Computed values

[MACE-MPA-0 (machine-learned potential)] CoNi3 (space group R-3m, rhombohedral): average volume per atom = 11 Å³/atom
[DFT-PBEsol] NaClF2 (space group R-3m, rhombohedral), (10-10) facet, 8.6-Å-thick slab: E_vac − E_VBM = 6.6 eV
[DFT-PBEsol] Mg4HfZr3Cu3AgIn4 (space group R3m): average volume per atom = 19 Å³/atom
[WC] Y2PdAg (space group P4/mmm, tetragonal), neutral palladium on the yttrium site, 32-atom host supercell, chemical potentials taken from the elemental phases (remark: doubtful: it includes the strain energy of another functional's geometry): energy of formation = 0.5 eV
[rVV10] ordered SnS1.6Se0.4 (space group C2/m, monoclinic), two-dimensional structure, 1-layer slab: formation energy = -0.4 eV per atom
[MACE-MPA-0 (machine-learned potential)] Ta3Pt (space group Pm-3n): shear modulus (VRH average) = 105.1 GPa, modulus of elasticity (Hill average) = 282.9 GPa, C11 = 493.6 GPa, C12 = 210.6 GPa, C44 = 86.06 GPa, νH = 0.345
[DD-RSH-CAM] HfS3 (space group P21/m, monoclinic): computed largest Eg near the Fermi energy = 2.262 eV, computed E_gap (HOMO-LUMO) = 2.262 eV [measured: band gap = 2.45 eV (monoclinic P2_1/m, single crystal, UV-VIS absorption)]
[DFT-r2SCAN] Mn2Ga5 (space group P4/mbm, tetragonal), (100) facet, 13.0-Å-thick slab: work function = 4.2 eV